r²SCAN predicts that ScHfZrTi5 [Amm2] has a mean atomic volume of 19.5 Å³ per atom.
In the lab, C5H10N10O2 (P-1) at ambient pressure shows a volume of 10.41 Å³/atom (100 K, diffraction). r2SCAN+D3(BJ) gives C$_{5}$H$_{10}$N$_{10}$O$_{2}$ [P$\bar{1}$] (2 GPa) a mean atomic volume of 9.0 Å³ per atom.
GGA-PBEsol gives La$_{3}$ZnO [Pm$\bar{3}$m] a mean atomic volume of 24.2 Å³ per atom.
GGA-PBEsol predicts that HgZnSn$_{2}$Sb$_{4}$ [C2] has a mean atomic volume of 32.7 Å³ per atom.